- hexagonal PtTe<sub>2</sub> [#186], free-standing 2D crystal, 3 ML: r2SCAN+D3(BJ) (remark: doubtful) E<sub>vac</sub> − E<sub>F</sub> 4.36 eV; vs lab value: PtTe2 (1T, P-3m1): work function = 4.65 eV (single crystal, (001) face, ultraviolet photoelectron spectroscopy)
- (100) tetragonal KNaLaNbO<sub>5</sub> surface [#129], 8.6-Å-thick slab: DFT-HSE06 nearest-neighbor distance averaged over all atoms 2.081 Å, vertical distance between the film's topmost and bottommost nuclei 9.651 Å, smallest interatomic separation 1.781 Å
- ZrGa2-type TiAl<sub>2</sub>, antimony at the titanium position, on 1 of 12 sublattice sites: DFT-HSE06 N(E) within ~0.4 eV of E<sub>F</sub> 0.353 states/eV per atom
- tetragonal PtCu<sub>8</sub> [#139], neutral nitrogen interstitial defect, 27-site supercell, all Δμ = 0 relative to the elemental phases: BEEF-vdW (remark: doubtful: it includes the strain energy of another functional's geometry) formation energy 2.98 eV